Computed values

- rhombohedral TlLaTe₂ (No. 166), point defect Hᵢ: the study of a defect in HSE06 (on r2SCAN+rVV10's structures) defect acceptor ionization energy EA − EV calculated with HSE06 0.11 eV, distance of the deepest charge transition level from the closer band edge, calculated with HSE06 0.11 eV
- cubic SrPtP (No. 198): r2SCAN ρ 7.97 g/cm^3, signed distance to the hull of all other phases (positive above) -122 meV per atom, cohesive energy per atom 4.88 eV/atom, Fermi-level density of states 0.23 per eV per atom
- Si: the Si(001) surface with 1 C, 1 Si, 1 Sn and 2 H added, structure 8650ad: our DFT code (PBEsol) energy relative to the initial configuration -2.32 eV
- cubic IrSi₂ (No. 225): r2SCAN average volume per atom 15 Å3/atom
- 48% ZnTe-alloyed MgTe:Li (N_Li = 10^17.65 cm⁻³, T_growth = 600 °C, anion share = 1): HSE (33% exact exchange) defect energies in mass action (remark: in holes, at the solubility limit) log₁₀ of the upper limit on doping in cm⁻³ 16.24
- Ca3Pd4Si4 (I4/mmm): r2SCAN formation enthalpy -0.8 eV/atom
- hexagonal antiperovskite Ba₃SbN (No. 194): r2SCAN+rVV10 formation enthalpy -1.1 eV/atom
- orthorhombic SrSnSe₂ (No. 31): r2SCAN formation enthalpy -1.4 eV/atom
- Cu3Au/Ir(111) at +1.5% strain, 400 °C: our DFT code (PBE) min. ΔEex with the 2nd layer 0.94 eV, CO adsorption energy E_ads -0.912 eV, frequency of the M–CO stretching mode for atop-bound CO 400 cm-1, wavenumber of the C–O stretching vibration of CO adsorbed atop 2053 cm-1
- triclinic Rb₂Li₂SiO₄ (No. 2): r2SCAN ρ 3.19 g/cm^3, signed distance to the hull of all other phases (positive above) 47 meV per atom, cohesive energy per atom 4.64 eV/atom
- δ′-Ti₂N (No. 141): r2SCAN formation enthalpy -1.4 eV/atom; vs experiment: Ti2N (P42/mnm): formation enthalpy -397.4 kJ/mol, or -1.373 eV/atom (handbook value quoted as experimental)
- tetragonal MgZrCu₂Sn₂(001) surface (No. 115): PET-MAD, on structures that it relaxed and DFT didn't (remark: on the first side of (001), with the saddle 0.17 eV below the gas) energy barrier for dissociating gaseous H₂ on the surface from a machine learning force field (MLFF), with structures optimised by the same model 0.00 eV
- impurity atom of carbon in the GaN lattice: VASP (PBE) defect level position above Ev 0.4524 eV, barrier to non-radiative hole capture 0.0951 eV, log10(h⁺ capture coeff.) -5.49 cm³/s, DLTS peak position 198 K
- WS2: monolayer WS2 with 1 Au, 1 P and 1 W added, and 2 S removed, structure eac6c5: our DFT code (PBEsol) energy relative to the initial configuration -5.68 eV
- trigonal GaAl₃As₄ (No. 156): HSE06+D3 signed distance to the hull of all other phases (positive above) 10 meV per atom
- tetragonal Cd₄In₃Ga₅S₁₆ (No. 81): r2SCAN+rVV10 net magnetic moment μ 0.0 μB per atom
- tetragonal Cs₃KCuCl₅ (No. 99): rev-vdW-DF2 net magnetic moment μ 0.0 μB per atom
- TiN/HfO₂ (2.35 nm)/SiO₂ (0.4 nm) stack with 1 Sc and 2 Zr in the cap plane, 3 vacancies in the oxygen plane, 4 vacancies in the contact plane and 1 C in the second plane: PBEsol rigid separation work of separation 8.36 J/m2
- CaTbAl4 (F-43m): BEEF-vdW ρ 4.11 g/cm^3, Fermi-level density of states 0.56 per eV per atom
- orthorhombic Ni₂Th₂CmN₅ (No. 71): r2SCAN highest magnetic moment on any atom 6.48 μB, magnetization 0.57 T, magnitude of the spin polarisation of the Fermi-level density of states 63 %, energy of the lowest non-ferromagnetic order relative to the ferromagnetic state 35.5 meV per magnetic atom
- (Zn, Te)-codoped GaSb (10^18.6 and 10^17.55 cm⁻³, respectively) grown at 400 °C with anion share 1 under a hydrogen partial pressure of 10^−1 bar and post-annealed at 400 °C: VASP (PBEsol with hybrid band edges) log10 of the p-type carrier density in 1/cm³ 18.56, log10 of the number of compensating elementary charges per cm³ 17.45, log₁₀ of the solute saturation concentration in cm⁻³ 20.21, supersaturation Δμ -0.217 eV
- ZrCuSi2 (P4/nmm), (102) surface: RPBE DFT (RPBE) adsorption energy for H* -0.50 eV
- Cs2Zn3S4 (Ibam), ion: Zn, by: vacancy, directions: 1: PBEsol (on a learned potential's structures, which DFT didn't relax again where its forces were small, with any size correction from that potential's own relaxations) activation energy for zinc vacancy hopping 0.45 eV
- GaSe, doped with 10^17.55 cm⁻³ Cd, grown at 900 °C with anion share 1: our DFT code (r2SCAN) log10 of the p-type carrier density in 1/cm³ 17.14, log₁₀ of the solute saturation concentration in cm⁻³ 18.03, supersaturation Δμ -0.160 eV
- cubic Ca₂PCl (No. 227): r2SCAN+rVV10 net magnetic moment μ 0.0 μB per atom
- trigonal Mo₂N₃ (No. 164): r2SCAN+rVV10 average volume per atom 10 Å3/atom
- tetragonal KTaN₂(100) surface (No. 122), alt. termination: r2SCAN+rVV10 (remark: may be polar) specific surface energy 2.3 J/m2
- CuI:Se (N_Se = 10^15 cm⁻³, T_growth = 250 °C, anion share = 0.85): HSE (33% exact exchange) defect energies in mass action log10 of the p-type carrier density in 1/cm³ 20.30, supersaturation Δμ 0.124 eV
- triclinic TlAsSe₂ (No. 1): r2SCAN calculated bandgap 1.5 eV
- hcp Ru (P63/mmc), (10-10) surface: PBE specific surface energy 3.0 J/m2
- Sn in Al39Ga9N48 at +1% strain: HSE (32% exact exchange) with Kumagai-Oba charge correction ε(+/−) depth 0.726 eV, U parameter of the defect centre -0.220 eV, energy for optical ionization 2.15 eV
- Be paired with P in Ga₂₆In₁₀N₃₆ of 25 nm thickness: VASP (PBE+U) defect level position above Ev 0.7381 eV, electron-capture barrier energy 0.506 eV, base-10 logarithm of the SRH lifetime τ_SRH -5.22 s, IQE at J = 1000 A/cm² 62.9 %